KF2 (space group R-3m) was studied in r²SCAN+rVV10, where its enthalpy of formation equals -2.0 eV/atom. Pt2HfTh (space group Pmn21) (without spin polarization) was studied in r²SCAN, where its enthalpy of formation equals -1.2 eV/atom. Ag3Cs3P2 (space group Cmcm) was studied in r²SCAN, where its enthalpy of formation equals -0.4 eV/atom. Fe2Sr3O4Cl2 (space group I4/mmm) was studied in PBE, where its largest site-resolved magnetic moment equals 3.04 μ_B, its saturation magnetic polarisation Js equals 0.00 T, its spin polarization ratio at the Fermi energy (absolute value) equals 0.0 % and its energy of the lowest non-ferromagnetic order relative to the ferromagnetic state equals -16 meV per magnetic atom. Experimentally, it has an ordered moment of 2.82 μB (for Fe). ZnCoFeNb (space group F-43m) was studied in r²SCAN, where its calculated band gap Eg equals 0.0 eV. Bi4RuBr2 (space group I4/m) was studied in PBE, where its volume equals 36 Å³ per atom. Within r²SCAN+D4, LaTeI (space group Pnma) is found to have an enthalpy of formation of -1.8 eV/atom. TiScLiO4 (space group Cm) was studied in r²SCAN, where its volume equals 11 Å³ per atom. Pd2LaO4 (space group I41/a) was studied in PBE, where its largest site-resolved magnetic moment equals 0.09 μ_B, its saturation magnetic polarisation Js equals 0.05 T, its spin polarization ratio at the Fermi energy (absolute value) equals 15 % and its energy of the lowest non-ferromagnetic order relative to the ferromagnetic state equals 2 meV per magnetic atom. tau-Co21V2B6 was studied in r²SCAN (remark: the magnetic order is undecided), where its largest site-resolved magnetic moment equals 2.10 μ_B, its saturation magnetic polarisation Js equals 1.04 T and its spin polarization ratio at the Fermi energy (absolute value) equals 33 %. Within r²SCAN, Li3LaO (space group P4/nmm) is found to have a total magnetic moment per atom of 0.0 μ_B/atom. Within PBEsol+DMFT at 600 K, paramagnetic, Mn4La2Ba2O11 (space group Cmmm) is found to have a highest DMFT-calculated instantaneous local moment along the quantization axis of 3.97 μ_B, a largest long-time local moment (z component, paramagnetic DMFT) of 3.9 μ_B and a calculated energy gap of the paramagnetic state from dynamical mean-field theory of 1.1 eV.